DFT results

At the rev-vdW-DF2 level, Cl₄GeLi₂ in I4/mmm shows a computed energy gap of 1.58 eV.

According to rev-vdW-DF2, CuSn2O3 in P4mm (+1.5% uniaxial strain along [110], other dimensions held) has a computed energy gap of 0.00 eV.

According to HSE06, X2 phase O₅SiY₂ ((001)-plane biaxial strain: +2%, cell clamped out of plane) has a computed energy gap of 6.34 eV. In experiments on unstrained O5SiY2 (C2/c), the optical gap is 6.69 eV (8 K).

At the PBEsol level, PdAuAl₂ intermetallic in P3̄m1 (in the unit cell of PdAuIn₂) shows a computed energy gap of 0.00 eV.

According to LAK, the hafnium tungsten nitride Hf₂W₂N₃ in Imm2 (-3% isotropic strain within the (010) plane) has a computed energy gap of 0.00 eV.

At the r²SCAN level, the scandium gallium aluminum nitride Sc₃Ga₂Al₃N₈ in Cmm2 shows a computed energy gap of 3.08 eV.

At the r2SCAN+D3(BJ) level, S₇TaTeW₃ in P3m1 (+3% [112̄0] uniaxial strain) shows a computed energy gap of 0.00 eV.

According to PBEsol+DMFT, pyrochlore Ca₂O₇Ru₂ has a computed energy gap of 0.00 eV.

At the HSE06+D3(BJ) level, C₆H₇N₃O₃ in P2₁/c (+0.8% isotropic strain within the (001) plane) shows a computed energy gap of 4.19 eV.

At the PBEsol level, LiO₅PV in C2/m shows a computed energy gap of 0.24 eV.

According to r²SCAN, CsInBiH in P3m1 (+2% biaxial strain in the (0001) plane, other dimensions held) (remark: doubtful: the gap is so narrow that the bands may be crossed or inverted) has a computed energy gap of 0.11 eV.

At the HSE06 level, As₁₀Fe₄O₂₂Pb in P1̄ ((001)-plane biaxial strain: +1%, cell clamped out of plane) (remark: not the ground state) shows a computed energy gap of 2.46 eV.

According to WC, the scandium cobalt silicide Sc₂Co₃Si in P6₃/mmc has a computed energy gap of 0.00 eV.

At the r2SCANh level, Br in Cmce (P = 4 GPa) shows a computed energy gap of 2.35 eV.

According to vdW-DF2, NiAu3InBi in P3m1 has a computed energy gap of 0.00 eV.

According to optB88-vdW, Ti₃AuIn₂ intermetallic in P4/mmm (-3% isotropic strain within the (001) plane) has a computed energy gap of 0.00 eV.

According to HSEsol, C₁₀H₂F₄O₂Se in P1̄ has a computed energy gap of 3.96 eV.

At the HSE03 level, CaIrP in Pmc21 shows a computed energy gap of 0.00 eV.

At the HSE03 level, the hafnium aluminum nitride Hf₅Al₂N₃ in R3̄m shows a computed energy gap of 0.00 eV.

According to WC, the yttrium scandium gallium nitride YScGaN₃ in Imm2 has a computed energy gap of 0.82 eV.

According to r²SCAN, Sn3Si2 in R3m (+0.8% uniaxial strain along [11-20]) has a computed energy gap of 0.00 eV.

According to BEEF-vdW, AuAg intermetallic in Pm3̄m has a computed energy gap of 0.00 eV.

According to HSE06+D3(BJ), the zirconium titanium telluride Zr₃TiTe₈ in R3̄m (P = 1 GPa) has a computed energy gap of 0.00 eV.

At the PBEsol+DMFT level, Cr₂PtCu intermetallic in P4/mmm shows a computed energy gap of 0.00 eV.